First-principles data

[r²SCAN] Cr4BC (P4/nbm), (1,1) superlattice: average volume per atom = 9 Å³/atom
[SevenNet-0 (machine-learned potential)] ordered Sc3Si0.5Ge0.5S2 (Pmmm), (1,1) superlattice: average volume per atom = 19 Å³/atom
[MACE-MPA-0 (machine-learned potential)] TiNbC (P-3m1), (2,2) superlattice: average volume per atom = 14 Å³/atom
[PBEsol] NbRuCoAl (F-43m): average volume per atom = 14 Å³/atom
[r²SCAN] AuCuAgS2 (P4/mmm), (1,1) superlattice: average volume per atom = 19 Å³/atom
[SevenNet-l3i5 (machine-learned potential)] Ba3GeO (Pm-3m): average volume per atom = 33 Å³/atom
[HSE06] Sc4AuCuAgCd (R-3m), (2,2) superlattice: average volume per atom = 20 Å³/atom
[HISS] WC2 (R-3m): average volume per atom = 8 Å³/atom
[PET-OMat-S (machine-learned potential)] MoSi2-type Au2Al: average volume per atom = 17 Å³/atom
[HSE06] Sc2SeSF2 (Pmm2), (3,3) superlattice: average volume per atom = 14 Å³/atom
[PET-OMat-S (machine-learned potential)] AlCo2 (Fd-3m): average volume per atom = 12 Å³/atom
[PBEsol] ErIrSi3 (I4mm): average volume per atom = 17 Å³/atom
[AM05] ordered GaP0.5Sb0.5 (Cm): average volume per atom = 25 Å³/atom
[r2SCAN+D3(BJ)] ordered Si0.5Ge0.5S2 (P-3m1), (1,1) superlattice: average volume per atom = 19 Å³/atom
[SevenNet-l3i5 (machine-learned potential)] RbCu2Cl2I (P21/m) (remark: doubtful: it relaxed to a cell whose proportions differ from the given one's by over 8%): average volume per atom = 29 Å³/atom
[SevenNet-l3i5 (machine-learned potential)] Sc3BiSeS (Pmmn), (2,2) superlattice: average volume per atom = 22 Å³/atom
[PBEsol] antiperovskite Ba3SnO (Pm-3m): average volume per atom = 31 Å³/atom; vs measured: volume = 32.34 Å³/atom (diffraction)
[SevenNet-l3i5 (machine-learned potential)] MgLuAu2Zn2 (P-3m1): average volume per atom = 19 Å³/atom
[rev-vdW-DF2] GeInBiSe (P3m1): average volume per atom = 31 Å³/atom
[PBEsol] Y3ZnN (Pm-3m): average volume per atom = 21 Å³/atom
[r²SCAN] La2Ir3NiAs2P2 (P2), (2,2) superlattice: average volume per atom = 18 Å³/atom
[HSE06] ordered Cs0.5Rb0.5CuS0.5Se0.5 (Amm2), (1,1) superlattice: average volume per atom = 34 Å³/atom
[PBEsol] mercuric cyanamide (R-3m): average volume per atom = 14 Å³/atom; vs measured: HgCN2 (P21/c): volume = 15.25 Å³/atom (diffraction)
[MACE-MPA-0 (machine-learned potential)] Fe2Pd4CuAg (P4/mmm), (2,2) superlattice: average volume per atom = 15 Å³/atom